Computed values

* Ag3AuCu2Sn2 in Amm2, under 10 GPa pressure: PBEsol lattice parameter a 4.508 Å, unit-cell parameter b 5.743 Å, lattice constant c 9.702 Å, ρ 11.70 g/cc, average nearest-neighbour interatomic distance 2.734 Å, shortest Ag–neighbor distance in the first coordination shell 2.735 Å
* Eu2Co3Ga10 in P4/mbm: PBE+U lattice parameter a 8.713 Å, lattice constant c 6.754 Å
* CdZnSe2 in P3m1: PBEsol lattice parameter a 4.121 Å, lattice constant c 6.824 Å, ρ 5.554 g/cc, average nearest-neighbour interatomic distance 2.490 Å
* Mo4SSe7 in P3m1, -2% biaxial strain in the (0001) plane: r2SCAN+D3(BJ) lattice parameter a 3.219 Å, lattice constant c 26.07 Å, ρ 6.877 g/cc, average nearest-neighbour interatomic distance 2.493 Å, shortest Se–neighbor distance in the first coordination shell 2.510 Å, longest Se–neighbour distance in the first coordination sphere 2.517 Å
* HfSi2 in Fddd: PBEsol lattice parameter a 4.998 Å, unit-cell parameter b 8.508 Å, lattice constant c 8.863 Å, ρ 8.271 g/cc, average nearest-neighbour interatomic distance 2.621 Å, shortest Hf nearest-neighbor distance 2.666 Å; vs measured: HfSi2 (Cmcm): density 8.02 g/cm³
* InGa3Se4 in P3m1: r2SCAN+D3(BJ) lattice parameter a 3.816 Å, lattice constant c 16.25 Å, ρ 5.184 g/cc, average nearest-neighbour interatomic distance 2.496 Å
* CsRbSr2I6 in P4/mmm, under 2 GPa pressure: PBEsol lattice parameter a 6.114 Å, lattice constant c 12.23 Å, ρ 4.197 g/cc, average nearest-neighbour interatomic distance 3.308 Å
* VMo3N4 in P-3m1, -1% biaxial strain in the (0001) plane: r2SCAN lattice parameter a 2.807 Å, lattice constant c 11.21 Å, ρ 8.572 g/cc, average nearest-neighbour interatomic distance 2.127 Å, shortest V–neighbor distance in the first coordination shell 2.095 Å, longest V–neighbour distance in the first coordination sphere 2.095 Å
* SrSnO3 in P4/mbm, +1.6% biaxial strain in the (001) plane: PBE lattice parameter a 5.837 Å, lattice constant c 4.137 Å, ρ 5.993 g/cc, average nearest-neighbour interatomic distance 2.198 Å, shortest Sr–neighbor distance in the first coordination shell 2.645 Å, longest Sr–neighbour distance in the first coordination sphere 2.918 Å; vs measured: unstrained SrSnO3 (perovskite, Pnma): density 6.434 g/cm³ (from unit-cell volume)
* Co2Ag3Cu11 in P3m1, -1.6% uniaxial deformation along [0001]: LDA lattice parameter a 2.592 Å, lattice constant c 32.64 Å, ρ 9.973 g/cc, average nearest-neighbour interatomic distance 2.485 Å, shortest Cu–neighbor distance in the first coordination shell 2.437 Å, longest Cu–neighbour distance in the first coordination sphere 2.671 Å
* W2TeO9 in Cmmm, -3.6% uniaxial deformation along [001]: PBEsol lattice parameter a 7.411 Å, unit-cell parameter b 12.71 Å, lattice constant c 3.667 Å, ρ 6.145 g/cc, average nearest-neighbour interatomic distance 1.871 Å, shortest O–neighbor distance in the first coordination shell 1.834 Å
* WMoS2Se2 in P-6m2: rev-vdW-DF2 lattice parameter a 3.232 Å, lattice constant c 12.76 Å, ρ 7.221 g/cc, average nearest-neighbour interatomic distance 2.477 Å, shortest S–neighbor distance in the first coordination shell 2.431 Å, longest S–neighbour distance in the first coordination sphere 2.431 Å
* FeCo4Ni in P3m1, (0001)-plane biaxial strain: -0.5%: PBEsol lattice parameter a 2.453 Å, lattice constant c 12.10 Å, ρ 9.229 g/cc, average nearest-neighbour interatomic distance 2.439 Å, shortest Co–neighbor distance in the first coordination shell 2.429 Å, longest Co–neighbour distance in the first coordination sphere 2.513 Å
* MoSi2C3 in P3m1, (0001)-plane biaxial strain: +1.5%: PBEsol lattice parameter a 3.133 Å, lattice constant c 16.05 Å, ρ 4.578 g/cc, average nearest-neighbour interatomic distance 1.926 Å, shortest Si–neighbor distance in the first coordination shell 1.889 Å, longest Si–neighbour distance in the first coordination sphere 1.953 Å
* TaVO5 in Cmcm, under 6 GPa pressure: r2SCAN lattice parameter a 6.851 Å, unit-cell parameter b 8.628 Å, lattice constant c 6.947 Å, ρ 5.045 g/cc, average nearest-neighbour interatomic distance 1.787 Å
* Zr4Cu4HgGe in Cmmm, -0.5% biaxial strain in the (010) plane: PBEsol lattice parameter a 4.124 Å, unit-cell parameter b 13.17 Å, lattice constant c 6.122 Å, ρ 8.915 g/cc, average nearest-neighbour interatomic distance 2.602 Å, shortest Zr–neighbor distance in the first coordination shell 2.744 Å
* MgVF5 in C2/c: PBE+U lattice parameter a 8.632 Å, unit-cell parameter b 6.196 Å, lattice constant c 7.585 Å, β angle of the conventional unit cell 116.7 deg
* W2SeTe3, sheet: PBEsol lattice parameter a 3.439 Å, unit-cell parameter b 5.949 Å, average nearest-neighbour interatomic distance 2.620 Å, distance between the outermost atomic planes 3.701 Å
* SrVMn2O7 in Pmmn: PBE+U lattice parameter a 5.411 Å, unit-cell parameter b 10.58 Å, lattice constant c 5.558 Å
* K3InCl6 in Fm-3m, under 1.5 GPa pressure: r2SCAN lattice parameter a 10.61 Å, ρ 2.471 g/cc, average nearest-neighbour interatomic distance 2.772 Å, shortest K–neighbor distance in the first coordination shell 2.824 Å, longest K–neighbour distance in the first coordination sphere 3.757 Å, relative change in volume ΔV/V_0 -6.015 %
* Ti2SiGeO8 in Imm2, (001)-plane biaxial strain: -2%: r2SCAN lattice parameter a 6.128 Å, unit-cell parameter b 6.168 Å, lattice constant c 5.879 Å, ρ 4.849 g/cc, average nearest-neighbour interatomic distance 1.822 Å, shortest Ge–neighbor distance in the first coordination shell 1.852 Å
* K2Mn3Ge5O14 in P-1: PBE+U lattice parameter a 6.266 Å, unit-cell parameter b 7.243 Å, lattice constant c 8.089 Å
* GaAlNP in Pmm2, (001)-plane biaxial strain: -1%: PBE lattice parameter a 3.475 Å, unit-cell parameter b 3.537 Å, lattice constant c 5.000 Å, ρ 3.828 g/cc, average nearest-neighbour interatomic distance 2.076 Å, shortest P–neighbor distance in the first coordination shell 2.286 Å
* Au3In2 in P-3m1: PBE lattice parameter a 4.677 Å, lattice constant c 5.813 Å, ρ 12.37 g/cc, average nearest-neighbour interatomic distance 2.826 Å; vs measured: a = 4.537, c = 5.659 Å (X-ray diffraction)
* Cd4HgS2Te3 in Cm, -2% biaxial strain in the (100) plane: PBE lattice parameter a 14.96 Å, unit-cell parameter b 4.413 Å, lattice constant c 10.78 Å, ρ 5.810 g/cc, average nearest-neighbour interatomic distance 2.648 Å, shortest Hg–neighbor distance in the first coordination shell 2.644 Å
* TiTa2V5C4 in P3m1, (0001)-plane biaxial strain: -1.5%: PBEsol lattice parameter a 2.906 Å, lattice constant c 18.69 Å, ρ 8.655 g/cc, average nearest-neighbour interatomic distance 2.039 Å, shortest Ti–neighbor distance in the first coordination shell 2.094 Å, longest Ti–neighbour distance in the first coordination sphere 2.094 Å
* CoNiGeSi in P21, -1.2% uniaxial deformation along [100]: PBE lattice parameter a 4.507 Å, unit-cell parameter b 4.601 Å, lattice constant c 4.604 Å, ρ 7.597 g/cc, average nearest-neighbour interatomic distance 2.345 Å, shortest Co–neighbor distance in the first coordination shell 2.310 Å
* B2O3-I: PBEsol lattice parameter a 4.351 Å, lattice constant c 8.340 Å, ρ 2.537 g/cc, average nearest-neighbour interatomic distance 1.372 Å; vs measured: a = 4.336, c = 8.34 Å, density 2.56 g/cm³ (B2O3-I (hexagonal))
* Li4HgGeO4 in C2/m, under 12 GPa pressure: PBEsol lattice parameter a 12.38 Å, unit-cell parameter b 2.797 Å, lattice constant c 5.581 Å, ρ 6.439 g/cc, average nearest-neighbour interatomic distance 1.876 Å, shortest Hg–neighbor distance in the first coordination shell 1.983 Å
* HfZr2SiO8 in P-42m, under 7.5 GPa pressure: PBEsol lattice parameter a 4.951 Å, lattice constant c 4.945 Å, ρ 7.082 g/cc, average nearest-neighbour interatomic distance 1.883 Å, ⟨d⟩ from the Si site to its 4 NNs 1.675 Å
* ZrSi3O8 in R3m, under 2 GPa pressure: PBE lattice parameter a 5.431 Å, lattice constant c 28.01 Å, ρ 2.113 g/cc, average nearest-neighbour interatomic distance 1.640 Å, shortest Si–neighbor distance in the first coordination shell 1.601 Å, longest Si–neighbour distance in the first coordination sphere 1.645 Å
* Fe2Co2PtNi in P4mm, +1.2% biaxial strain in the (001) plane: PBE lattice parameter a 2.904 Å, lattice constant c 8.687 Å, ρ 10.96 g/cc, average nearest-neighbour interatomic distance 2.463 Å, shortest Fe–neighbor distance in the first coordination shell 2.404 Å, longest Fe–neighbour distance in the first coordination sphere 2.497 Å